Calculated properties

CsCl-type TlBr was studied in HSE06, corrected for spin-orbit coupling, where its calculated band gap equals 2.11 eV. As measured, it has a band gap of 2.68 eV (CsCl type, indirect).

defect chalcopyrite HgGa2Se4 (I-4) was studied in rev-vdW-DF2, where its calculated band gap equals 0.80 eV. In experiments on it, the band gap is 1.95 eV.

CsCl-type CsI (Pm-3m) (on the r2SCAN+rVV10 structure) was studied in DD-r2SCANH with spin-orbit coupling, where its calculated band gap equals 6.13 eV. Measurements on it find a band gap of 6.2 eV.

alpha-Bi2O3 (P21/c) was studied in PBE, where its calculated band gap equals 2.30 eV. Experiment gives Bi2O3 (P21/c) a band gap of 2.9 eV.

Within MS2, Nd2Zr2O7 (Fd-3m) (remark: 4f levels left out) is found to have a calculated band gap of 3.75 eV.

Within r2SCANh, cubic CsPbCl3 (Pm-3m) (on the r2SCAN+rVV10 structure) is found to have a calculated band gap of 2.82 eV.

Within B3LYP, Cs$_{2}$SO$_{4}$ (No. 62) is found to have a calculated band gap of 6.90 eV.

Within PBE0, NbBr5 (P-1) (on the r2SCAN+rVV10 structure) is found to have a calculated band gap of 3.12 eV. When NbBr5 (phase not stated) is measured, the band gap is 2.0 eV.